Computed values

- CdGeO3 ilmenite [R-3, No. 148]: HSE calculated VBM–CBM gap 3.36 eV
- YNiSn [Pnma, No. 62]: r²SCAN atomic volume 20.2 Å^3/atom [measured: volume = 20.30 Å³/atom (diffraction)]